Computed values

Crystal  Symmetry  Case  Method  Remark  Result  experiment
AlB2-type yttrium diboride  -  +2% (0001) biaxial strain, out-of-plane dimension fixed  DFT-r2SCAN  -  lowest optical-branch frequency at the BZ center (negative for an imaginary mode) 334.6 cm-1  -
RhMoAl2  P4/mmm  -  WC  -  density of electronic states g(E) within roughly 0.2 eV on either side of the Fermi level 0.609 states/eV per atom; average vF 5.396 10⁵ m/s  -
half-Heusler SnAuSc  F-43m  uniaxial [001] strain of +1.5%  DFT-r2SCAN  -  average volume per atom 23 Å^3/atom  unstrained SnAuSc (F-43m): volume = 22.04 Å³/atom (diffraction)
orthorhombic TiHfPb2S6  Pmm2  -  B3LYP  -  calculated VBM–CBM gap 2.0 eV  -
tetragonal Bi4AlCdSr2  I-4m2  -  PET-OMAD-S (machine-learned potential)  without LO-TO splitting  highest phonon wavenumber at q = 0 (without LO–TO splitting) 207 cm-1  -
Mg3Zn5S8  Pm  +1% biaxial strain in the (100) plane  DFT-r2SCAN  -  calculated VBM–CBM gap 2.9 eV  -
trigonal AlGa2Sb3  P3m1  -  DFT-PBE  without LO-TO splitting  highest phonon wavenumber at q = 0 (without LO–TO splitting) 308 cm-1  -
B2 AgMg  Pm-3m  -1.5% equibiaxial strain in (001)  TPSS  -  density of electronic states g(E) within roughly 0.2 eV on either side of the Fermi level 0.278 states/eV per atom; average vF 12.68 10⁵ m/s; strain energy 2.212 meV per atom; mean in-plane normal stress in the tension-positive convention -1.299 GPa  -
rhombohedral AlGa2InSb4  R3m  +3% strain along [0001], no Poisson relaxation  SevenNet-0 (machine-learned potential)  -  strain energy 5.447 meV per atom; uniaxial stress (tension positive) 1.777 GPa  -
tetragonal lithium metathioborate  I-42d  -  MACE-MPA-0 (machine-learned potential)  -  average volume per atom 15 Å^3/atom  -
triclinic Al3Ga3AsP5  P1  -  PET-OMat-S (machine-learned potential)  -  average volume per atom 21 Å^3/atom  -
orthorhombic Mo5Nb  Cmmm  -1% equibiaxial strain in (001)  DFT (LDA)  -  calculated VBM–CBM gap 0.0 eV  -
tetragonal NiCoFe  I4mm  -1% equibiaxial strain in (100)  DFT-PBEsol  -  total magnetic moment per atom 1.6 μB per atom  unstrained Fe0.333Co0.333Ni0.333 (alloy, Fm-3m): saturation moment per atom = 1.702 μB (5 K, SQUID magnetometry)
orthorhombic SnHf3O8  Amm2  -  DFT (LDA)  -  formation enthalpy -3.5 eV atom⁻¹  -
orthorhombic Ti2ZrN3  Immm  uniaxial [010] strain of -3%  DFT-r2SCAN  -  density of electronic states g(E) within roughly 0.2 eV on either side of the Fermi level 0.398 states/eV per atom  -
rhombohedral nickel monoxide  R-3m  -  PET-OMat-S (machine-learned potential)  -  C44 100.5 GPa; Poisson's ratio (Hill) 0.284; longitudinal wave velocity of the polycrystalline aggregate 6.726 km/s; polycrystalline transverse sound velocity 3.696 km/s; elastic Debye temperature θD 580.6 K  Poisson's ratio = 0.28 (single crystal, 298 K, Voigt-Reuss-Hill average of measured pseudocubic elastic constants), longitudinal speed of sound = 6.58 km/s (trigonal, single crystal, 296 K, Hill average from single-crystal constants, ultrasonic pulse), transverse speed of sound = 3.614 km/s (trigonal, single crystal, 300 K, Hill average from single-crystal constants, ultrasonic pulse), Debye temperature = 579.2 K (trigonal, single crystal, 296 K, from elastic constants, ultrasonic pulse)